First-principles data

AgB<sub>3</sub>P<sub>3</sub> in Pm, monoclinic
functional: PET-OMAD-S (machine-learned potential)
remark: without LO-TO splitting
top optical phonon: 1021 cm⁻¹

beta′-CuZn
functional: GGA-PBEsol
remark: without LO-TO splitting
top optical phonon: 210 cm⁻¹

MgGeN<sub>2</sub> in R3m, rhombohedral, +1.5% equibiaxial strain in (0001), other strain components zero
functional: r²SCAN
remark: without LO-TO splitting
top optical phonon: 819 cm⁻¹

BaPtBi in P2<sub>1</sub>3, cubic
functional: GGA-PBE
remark: without LO-TO splitting
top optical phonon: 135 cm⁻¹

VTe<sub>2</sub>, free-standing 2D crystal, in the MoTe<sub>2</sub> lattice
functional: CHGNet 0.3.0 (machine-learned potential)
remark: without LO-TO splitting
top optical phonon: 203 cm⁻¹

GeSc<sub>2</sub>Te<sub>4</sub> in I-4m2, tetragonal
functional: MACE-MPA-0 (machine-learned potential)
remark: without LO-TO splitting
top optical phonon: 186 cm⁻¹

GeSe, free-standing 2D crystal
functional: DFT-LDA
remark: without LO-TO splitting
top optical phonon: 237 cm⁻¹

Sc<sub>2</sub>Ti<sub>2</sub>O<sub>7</sub> in C2/m, monoclinic
functional: GGA-PBEsol
remark: without LO-TO splitting
top optical phonon: 871 cm⁻¹

K<sub>2</sub>CuAs in Cmcm, orthorhombic, biaxially strained by -2.25% in the (001) plane
functional: PET-OMAD-S (machine-learned potential)
remark: without LO-TO splitting
top optical phonon: 281 cm⁻¹

MgLa<sub>2</sub>S<sub>4</sub> in Fd-3m, cubic
functional: PET-OMat-S (machine-learned potential)
remark: without LO-TO splitting
top optical phonon: 292 cm⁻¹

AlB2-type VB2 in P6/mmm, +0.8% uniaxial strain along [1-100]
functional: GGA-PBEsol
remark: without LO-TO splitting
top optical phonon: 935 cm⁻¹

Cs2NaInCl6 in Fm-3m
functional: GGA-PBEsol
remark: without LO-TO splitting
top optical phonon: 285 cm⁻¹
observed: highest zone-centre phonon = 292 cm⁻¹ (powder, Raman spectroscopy)

Cd<sub>5</sub>S<sub>2</sub>SeTe<sub>2</sub> in R3m, rhombohedral
functional: Stillinger-Weber (force field)
remark: without LO-TO splitting
top optical phonon: 350 cm⁻¹

Li<sub>6</sub>O<sub>2</sub>ClBr in P4/mmm, tetragonal
functional: MACE-MPA-0 (machine-learned potential)
remark: without LO-TO splitting
top optical phonon: 533 cm⁻¹

rutile SnO2 in P42/mnm
functional: GGA-PBE
remark: without LO-TO splitting
top optical phonon: 707 cm⁻¹
observed: highest zone-centre phonon = 779.5 cm⁻¹ (rutile, powder, 80 K, Raman spectroscopy)

CdZnS2 in P-4m2, -1.5% biaxial strain in the (001) plane
functional: GGA-PBE
remark: without LO-TO splitting
top optical phonon: 298 cm⁻¹

cubic CdTe, [110]–[001] shear strain: +4.5%
functional: SevenNet-0 (machine-learned potential)
remark: without LO-TO splitting
top optical phonon: 127 cm⁻¹
observed: unstrained CdTe (F-43m): highest zone-centre phonon = 141 cm⁻¹ (Raman scattering)

ordered ZnS<sub>0.5</sub>Se<sub>0.5</sub> in P3m1, trigonal
functional: GGA-PBE
remark: without LO-TO splitting
top optical phonon: 285 cm⁻¹

IrSn<sub>2</sub> in Fm-3m, cubic, under an applied pressure of 4 GPa
functional: GGA-PBEsol
remark: without LO-TO splitting
top optical phonon: 162 cm⁻¹

B1 AlN, biaxially strained by -2% in the (001) plane
functional: GGA-PBE
remark: without LO-TO splitting
top optical phonon: 523 cm⁻¹
observed: AlN (F-43m): highest zone-centre phonon = 646 cm⁻¹ (film, infrared spectroscopic ellipsometry)

ordered AuCl<sub>0.5</sub>I<sub>0.5</sub> in P3m1, trigonal
functional: GGA-PBEsol
remark: doubtful; without LO-TO splitting
top optical phonon: 212 cm⁻¹

wurtzite InN in P6<sub>3</sub>mc, hexagonal, +3% equibiaxial strain in (10-10), other strain components zero
functional: GGA-PBEsol
remark: without LO-TO splitting
top optical phonon: 515 cm⁻¹
observed: InN (F-43m): highest zone-centre phonon = 457 cm⁻¹ (film, Raman scattering)

Al4AsSb3 in Amm2
functional: GGA-PBEsol
remark: without LO-TO splitting
top optical phonon: 348 cm⁻¹

YSn<sub>3</sub> in Fm-3m, cubic, under an applied pressure of 3 GPa
functional: PET-OMat-S (machine-learned potential)
remark: without LO-TO splitting
top optical phonon: 116 cm⁻¹

LuScAl<sub>2</sub>O<sub>6</sub> in P2<sub>1</sub>/c, monoclinic
functional: MACE-MPA-0 (machine-learned potential)
remark: without LO-TO splitting
top optical phonon: 798 cm⁻¹

WSe<sub>2</sub>, free-standing 2D crystal
functional: r²SCAN
remark: without LO-TO splitting
top optical phonon: 307 cm⁻¹

CoCu<sub>2</sub>Ni in Cmmm, orthorhombic
functional: PET-OMat-S (machine-learned potential)
remark: without LO-TO splitting
top optical phonon: 283 cm⁻¹

MgAgP in P-62m, hexagonal
functional: PET-OMat-S (machine-learned potential)
remark: without LO-TO splitting
top optical phonon: 281 cm⁻¹

InBr, free-standing 2D crystal
functional: GGA-PBEsol
remark: without LO-TO splitting
top optical phonon: 135 cm⁻¹

B2 NiAl in Pm-3m, at 3 GPa
functional: GGA-PBEsol
remark: without LO-TO splitting
top optical phonon: 314 cm⁻¹

K<sub>4</sub>BiPCl<sub>12</sub> in R-3m, rhombohedral
functional: MACE-MPA-0 (machine-learned potential)
remark: without LO-TO splitting
top optical phonon: 434 cm⁻¹

ordered GeSe<sub>0.5</sub>Te<sub>0.5</sub> in P4/mmm, tetragonal, under an applied pressure of 1.5 GPa
functional: AM05
remark: without LO-TO splitting
top optical phonon: 110 cm⁻¹